First-principles data

| compound | symmetry | case | functional | result | lab value |
|---|---|---|---|---|---|
| Al5 W1 | P6$_3$22, hexagonal | - | PET-OMAD-S (machine-learned potential) | shear modulus (Hill average) 99.59 GPa; Young's modulus (Hill average) 241.8 GPa; elastic constant C11 257.3 GPa; elastic constant C12 67.34 GPa; elastic constant C13 83.34 GPa; elastic constant C33 289.0 GPa | - |
| As2 B2 Ga1 Sb1 | I-4m2, tetragonal | - | PBEsol | shear modulus (Hill average) 72.55 GPa; Young's modulus (Hill average) 174.7 GPa; elastic constant C11 205.0 GPa; elastic constant C12 24.84 GPa; elastic constant C13 61.00 GPa; elastic constant C33 183.1 GPa | - |
| NaCl-type calcium monotelluride | - | - | PET-OMAD-S (machine-learned potential) | shear modulus (Hill average) 25.65 GPa; Young's modulus (Hill average) 63.93 GPa; elastic constant C11 95.42 GPa; elastic constant C12 15.30 GPa; elastic constant C44 18.88 GPa; Poisson's ratio (Hill average) 0.246 | - |
| potassium hexafluoroaurate(V) | R-3m, rhombohedral | - | PBEsol | shear modulus (Hill average) 7.09 GPa; Young's modulus (Hill average) 18.75 GPa; elastic constant C11 26.76 GPa; elastic constant C12 14.45 GPa; elastic constant C13 8.78 GPa | - |
| ordered TaAs$_{0.25}$P$_{0.75}$ | C2, monoclinic | - | PBEsol | shear modulus (Hill average) 123.1 GPa; Young's modulus (Hill average) 309.5 GPa; highest zone-centre vibration of the computed cell 416.6 cm⁻¹; energy of mixing from TaP and TaAs in the I41md structure 11.83 meV/atom; Poisson's ratio (Hill average) 0.257; longitudinal speed of sound in a polycrystal 5.681 km/s | - |
| B6 Mo1 V2 | R-3m, rhombohedral | - | PET-OMAD-S (machine-learned potential) | shear modulus (Hill average) 187.2 GPa; Young's modulus (Hill average) 453.7 GPa; highest zone-centre vibration of the computed cell 934.8 cm⁻¹; Poisson's ratio (Hill average) 0.212; longitudinal speed of sound in a polycrystal 9.194 km/s; transverse speed of sound in a polycrystal 5.561 km/s | - |
| thallium bismuth diselenide | R-3m, rhombohedral | - | PBEsol | shear modulus (Hill average) 22.88 GPa; Young's modulus (Hill average) 58.23 GPa; elastic constant C11 79.25 GPa; elastic constant C12 22.93 GPa; elastic constant C13 31.93 GPa; elastic constant C33 54.87 GPa | - |
| Hf2CuAl | P4/mmm | on the lattice of Ti2CuAl | PET-OMat-S (machine-learned potential) | shear modulus (Hill average) 73.02 GPa; Young's modulus (Hill average) 196.1 GPa; elastic constant C11 267.6 GPa; elastic constant C12 192.4 GPa; elastic constant C13 173.0 GPa; elastic constant C33 262.7 GPa | - |
| Al1 Ru4 Si3 | Im-3m, cubic | - | PET-OMAD-S (machine-learned potential) | shear modulus (Hill average) 113.6 GPa; Young's modulus (Hill average) 293.7 GPa; highest zone-centre vibration of the computed cell 367.0 cm⁻¹; Poisson's ratio (Hill average) 0.293; longitudinal speed of sound in a polycrystal 6.708 km/s; transverse speed of sound in a polycrystal 3.628 km/s | - |
| rock-salt RbF | Fm-3m | - | LDA | shear modulus (Hill average) 16.67 GPa; Young's modulus (Hill average) 43.74 GPa; elastic constant C11 83.95 GPa; elastic constant C12 16.09 GPa; elastic constant C44 9.91 GPa; highest zone-centre vibration of the computed cell 190.6 cm⁻¹ | shear modulus = 12.7 GPa (single crystal, Voigt-Reuss-Hill average of single-crystal constants), Young's modulus = 33.35 GPa (NaCl structure, polycrystal, 298 K, Voigt-Reuss-Hill average of single-crystal constants, from single-crystal elastic constants), C11 = 55.2 GPa (NaCl type, single crystal, 298 K), C12 = 12.5 GPa (rock salt, single crystal), C44 = 9.1 GPa (rock salt, single crystal) |
| hcp elemental cadmium | P6$_3$/mmc, hexagonal | - | PET-OMat-S (machine-learned potential) | shear modulus (Hill average) 8.05 GPa; Young's modulus (Hill average) 22.68 GPa; elastic constant C11 60.49 GPa; elastic constant C12 44.58 GPa; elastic constant C13 33.90 GPa; elastic constant C33 41.89 GPa | shear modulus = 24 GPa (hexagonal), Young's modulus = 55 GPa (298 K), C11 = 115.2 GPa (single crystal, 298 K, adiabatic), C12 = 39.72 GPa (single crystal, 300 K), C13 = 39.9 GPa (single crystal, 300 K), C33 = 50.85 GPa (hexagonal, single crystal, 300 K) |
| Al1 Cu1 | P6$_3$/mmc, hexagonal | - | PET-MAD-S 1.6 (machine-learned potential) | shear modulus (Hill average) 53.41 GPa; Young's modulus (Hill average) 137.3 GPa; elastic constant C11 167.8 GPa; elastic constant C12 73.05 GPa; elastic constant C13 66.16 GPa; elastic constant C33 218.7 GPa | Al1 Cu1 (body-centred orthorhombic): Young's modulus = 138 GPa |
| AlNi | R-3m | - | PET-OMAD-S (machine-learned potential) | shear modulus (Hill average) 60.81 GPa; Young's modulus (Hill average) 158.9 GPa; elastic constant C11 218.2 GPa; elastic constant C12 95.49 GPa; elastic constant C13 70.97 GPa; elastic constant C33 335.0 GPa | AlNi (B2, Pm-3m): Young's modulus = 206 GPa; AlNi (Pm-3m): shear modulus = 76 GPa |
| cubic zinc telluride | - | - | PBEsol | shear modulus (Hill average) 24.17 GPa; Young's modulus (Hill average) 62.75 GPa; elastic constant C11 72.72 GPa; elastic constant C12 41.28 GPa; elastic constant C44 32.25 GPa; highest zone-centre vibration of the computed cell 185.5 cm⁻¹ | shear modulus = 23.4 GPa, Young's modulus = 60 GPa (polycrystal, 298 K), C11 = 71.3 GPa (cubic), C12 = 40.7 GPa (300 K), C44 = 31.2 GPa (cubic) |
| zinc-blende gallium monoarsenide | F-43m, cubic | at 2 GPa | PBEsol | shear modulus (Hill average) 44.01 GPa; Young's modulus (Hill average) 111.3 GPa; elastic constant C11 118.8 GPa; elastic constant C12 58.66 GPa; elastic constant C44 56.79 GPa | GaAs (F-43m) at ambient pressure: shear modulus = 46.6 GPa, Young's modulus = 119 GPa (single crystal), C11 = 118.8 GPa (single crystal, 300 K), C12 = 53.4 GPa (300 K); GaAs (zincblende, F-43m) at ambient pressure: C44 = 59 GPa |
| In1 N3 Sc2 | P3m1, trigonal | - | PBEsol | shear modulus (Hill average) 45.86 GPa; Young's modulus (Hill average) 124.4 GPa; elastic constant C11 228.9 GPa; elastic constant C12 115.4 GPa; elastic constant C13 94.80 GPa | - |
| aluminium | Fm-3m, cubic | at 2.5 GPa | PET-OMAD-S (machine-learned potential) | shear modulus (Hill average) 41.23 GPa; Young's modulus (Hill average) 106.9 GPa; elastic constant C11 133.6 GPa; elastic constant C12 64.52 GPa; elastic constant C44 46.42 GPa; Poisson's ratio (Hill average) 0.296 | Al (Fm-3m) at ambient pressure: shear modulus = 26.1 GPa (293 K), Young's modulus = 70 GPa (bulk), C12 = 61 GPa (single crystal, 300 K), C44 = 28.5 GPa (single crystal, 293 K, ultrasonic), Poisson's ratio = 0.34 (bulk); Al (fcc, Fm-3m) at ambient pressure: C11 = 106.9 GPa (single crystal) |
| auricupride (AuCu$_3$) | - | at 8 GPa | PET-OMAD-S (machine-learned potential) | shear modulus (Hill average) 61.83 GPa; Young's modulus (Hill average) 168.2 GPa; elastic constant C11 249.2 GPa; elastic constant C12 177.1 GPa; elastic constant C44 88.76 GPa; Poisson's ratio (Hill average) 0.361 | AuCu3 (L1_2, Pm-3m) at ambient pressure: C44 = 68 GPa (single crystal, 298 K); AuCu3 (Pm-3m) at ambient pressure: C12 = 138.3 GPa (single crystal); AuCu3 (fcc, Fm-3m) at ambient pressure: Young's modulus = 114.74 GPa (polycrystal); AuCu3 (fcc, Pm-3m) at ambient pressure: C11 = 190.7 GPa (single crystal, ordered) |
| zinc-blende aluminum monophosphide | - | - | PET-OMAD-S (machine-learned potential) | shear modulus (Hill average) 42.80 GPa; Young's modulus (Hill average) 109.5 GPa; elastic constant C11 121.1 GPa; elastic constant C12 63.56 GPa; elastic constant C44 55.87 GPa; highest zone-centre vibration of the computed cell 431.4 cm⁻¹ | - |
| Mg8 Pb1 Si3 | Pm-3m, cubic | - | PBEsol | shear modulus (Hill average) 37.79 GPa; Young's modulus (Hill average) 91.24 GPa; highest zone-centre vibration of the computed cell 325.7 cm⁻¹; energy of mixing from Mg2Pb and Mg2Si in the Fm-3m structure 18.58 meV/atom; Poisson's ratio (Hill average) 0.207; longitudinal speed of sound in a polycrystal 5.830 km/s | - |
| zinc-blende aluminium arsenide | F-43m, cubic | +0.75% uniaxial strain parallel to [111] | PBEsol | shear modulus (Hill average) 39.55 GPa; Young's modulus (Hill average) 100.1 GPa; energy relative to the unstrained cell 0.488 meV/atom; uniaxial stress, positive in tension 0.932 GPa; Poisson's ratio (Hill average) 0.265 | unstrained AlAs (F-43m): shear modulus = 44 GPa, Young's modulus = 116 GPa; unstrained AlAs (zincblende, F-43m): Poisson's ratio = 0.3 |
| cristobalite-type BPO4 | I-4 | at 8 GPa | PBEsol | shear modulus (Hill average) 67.11 GPa; Young's modulus (Hill average) 160.3 GPa; elastic constant C11 171.9 GPa; elastic constant C12 -12.68 GPa; elastic constant C13 83.48 GPa | - |
| Mo1 P3 Ta1 W1 | P-6, hexagonal | - | PET-OMAD-S (machine-learned potential) | shear modulus (Hill average) 114.4 GPa; Young's modulus (Hill average) 292.1 GPa; elastic constant C11 293.8 GPa; elastic constant C12 132.3 GPa; elastic constant C13 186.9 GPa; elastic constant C33 428.1 GPa | - |
| ordered GaP$_{0.5}$As$_{0.5}$ | P-4m2, tetragonal | - | PBEsol | shear modulus (Hill average) 48.05 GPa; Young's modulus (Hill average) 119.3 GPa; elastic constant C11 149.8 GPa; elastic constant C12 26.36 GPa; elastic constant C13 54.65 GPa | - |